Simulation summary

Formula; Space group; Case; expt.; Functional; Remark; Result
monoclinic AlI₃; No. 14; -; formation enthalpy = -302.9 kJ/mol, or -0.7848 eV/atom (polycrystal, 298.15 K, solution calorimetry); r2SCAN-L; -; formation energy -0.7 eV/atom
monoclinic CaAl₄O₇; No. 15; -; volume = 12.42 Å³/atom (295 K, diffraction); PET-MAD (a learned potential that was trained on r2SCAN), at its own relaxed structure and not DFT's; -; volume 12 Å³/atom
orthorhombic PbVO₃Cl; No. 62; -; -; vdW-DF3-opt2; -; volume 16 Å³/atom
rocksalt RbI; No. 225; -; volume = 49.21 Å³/atom (diffraction); HSE06+D3; -; volume 47 Å³/atom
orthorhombic CsSc(SeO₃)₂; No. 62; -; volume = 17.12 Å³/atom (298 K, diffraction); RPBE; it relaxed far from the starting structure; volume 20 Å³/atom
orthorhombic BaCoF₄; No. 36; -; -; revPBE+D3; -; formation energy -2.8 eV/atom
orthorhombic Ca₂Ge; -; structure relaxed at the r²SCAN level; -; DD-r2SCANH with spin-orbit coupling; -; theoretical least direct gap 0.87 eV
monoclinic CuHg(SeO₃)₂; No. 14; -; -; BEEF-vdW; -; spin moment of Cu 0.59 μB
α-ZrSi; No. 62; -; a = 6.968, b = 3.778, c = 5.291 Å (diffraction, on the paper's own axes); r2SCAN; -; "lattice constant a 7.006 Å; lattice constant b 3.794 Å; lattice constant c 5.317 Å"
RbCaF3; Pm-3m; -; bulk modulus = 50.33 GPa (perovskite, 298 K, adiabatic, ultrasonic pulse); BLYP; -; bulk modulus 46 GPa
zincblende MnS; -; -; -; LAK; -; TO phonon at Γ 278 cm⁻¹
tetragonal Ni₃P; -; -; volume = 10.98 Å³/atom (diffraction); rVV10; -; volume 11 Å³/atom
GdPt; Pnma; -; formation enthalpy = -218.6 kJ/mol (powder, direct synthesis calorimetry); HSE06, corrected for spin-orbit coupling; -; formation energy -1.2 eV/atom
YAB (YAl₃(BO₃)₄); No. 155; -; -; LDA, Reuss's bound, as under hydrostatic pressure; -; bulk modulus 200 GPa
alpha-Fe2O3; R-3c; -; shear modulus = 91 GPa (hematite, 298 K, isotropic average), Young's modulus = 200 GPa (hematite, approximate), Poisson's ratio = 0.28 (hematite), C11 = 355.9 GPa (single crystal, 298 K, ultrasonic); revPBE; -; "isotropic shear modulus 64.3 GPa; isotropic Young's modulus 170 GPa; isotropic Poisson's ratio 0.326; elastic constant C11 273 GPa; elastic constant C12 132 GPa; elastic constant C13 103 GPa"
hexagonal Th₇Rh₃; No. 186; -; formation enthalpy = -0.7849 eV/atom (hexagonal, 298 K); PBE; -; formation energy -0.6 eV/atom